Simulation summary

[HSE06] Ta2LuKO7 (I-4m2, #119): enthalpy of formation = -3.03 eV per atom
[r2SCAN] TlOCN (Ima2, #46): magnetization M = 0.00 μB per atom
[r²SCAN+rVV10] Li3InCl6 (lithium hexachloroindate) (C2, #5): mean atomic volume = 20.5 Å³/atom
[r²SCAN+rVV10] NbSeBr3 (P2/c, #13): mean atomic volume = 28.3 Å³/atom; vs expt.: volume 28.31 Å³/atom (293 K, diffraction)
[PBE] NaLaTi2O6 (sodium lanthanum titanate) (Imma, #74): enthalpy of formation = -2.72 eV per atom
[r²SCAN, under hydrostatic pressure] AuRb3C4 (R-3m, #166): bulk modulus under hydrostatic pressure = 18 GPa
[rev-vdW-DF2] PtK2Se2 (Immm, #71): density = 5.36 g/cm3, E_hull (compound itself excluded from the hull) = -88 meV/atom
[PBE] Ru2NdBaO6 (P4/mmm, #123) (remark: 4f moments left out): site magnetic moment (max.) = 0.75 μ_B, magnetization = 0.00 T, absolute value of the spin polarization at EF = 0.0 %, energy of the lowest non-ferromagnetic order relative to the ferromagnetic state = -8 meV per magnetic atom